compound; symmetry; case; functional; theoretical electronic band gap [eV]; lab value
trigonal Sc2Ge2Se5; P-3m1; nanosheet, thickness 1 layer; rVV10; 1.03; -
MgLu2S4 thiospinel; -; -; HSEsol; 2.82; -
diamond cubic Si; Fd-3m; -; DFT-PBE; 0.58; band gap 1.1 eV (bulk)
hexagonal boron nitride (BN); P-6m2; -; HSE06@PBE; 5.63; optical gap 6.04 eV (deep-UV cryogenic micro-photoluminescence of the exciton)
(11-20)-oriented rhombohedral HfSiC2 surface; R3m; 6.6 Å thick layer; DFT-PBE; 0.79; -
(11-20)-oriented rhombohedral Pb2GaHg2Pt surface; R-3m; 4.7 Å thick layer; DFT-r2SCAN; 0.00; -
Sc2GaAlN4; Cm; -; DFT-PBE; 1.04; -
(11-20)-oriented rhombohedral ordered Cd0.5Hg0.5S0.5Te0.5 surface; R3m; 6.6 Å thick layer; DFT-HSE06; 1.81; -